First-principles data

When the (110) surface of Hf4CoAg (space group P4/mmm) (6.7 Å film) is calculated with DFT (r2SCAN), the net magnetic moment μ is 0.26 μB/atom.
When the (10-10) surface of NiCu5 (space group P-3m1) (6.5 Å film) is calculated with DFT-PBEsol, the net magnetic moment μ is 0.05 μB/atom.
We ran DFT (r2SCAN) on cubic perovskite FeO₃Sr and found that its net magnetic moment μ is 0.79 μB/atom. Experiment gives it a saturation moment per atom of 0.7 μB (in a saturating field, 4 K, pulsed-field magnetization along [111]).
When the (110) face of MnCoCdSi (manganese cobalt cadmium silicide) (space group No. 99) (film 3.9 angstroms in thickness) is calculated with DFT-PBEsol, the net magnetic moment μ is 0.95 μB/atom.
When a slab cut parallel to the (101̄0) plane of intermetallic Co₂Ni₂Cu (slab thickness of about 8 Å, indexed in the ordered cell, Ni atoms nearest the surface replaced with Ir) is calculated with DFT-PBEsol, the net magnetic moment μ is 0.89 μB/atom.
We ran DFT-PBEsol on the (101̄1) face of YCr₆Ge₆ (yttrium chromium germanide) (space group No. 191) (film 7.7 angstroms in thickness) (remark: doubtful) and found that its net magnetic moment μ is 0.17 μB/atom.
We ran DFT (r2SCAN) on FeNi₅P (iron nickel phosphide) (space group No. 123) and found that its net magnetic moment μ is 0.72 μB/atom.
When a slab cut parallel to the (101) plane of intermetallic V₈Pt (approximately 11 Å thick, {310} in cubic notation, with chromium replacing the outermost vanadium) is calculated with DFT (r2SCAN) (remark: doubtful), the net magnetic moment μ is 0.29 μB/atom.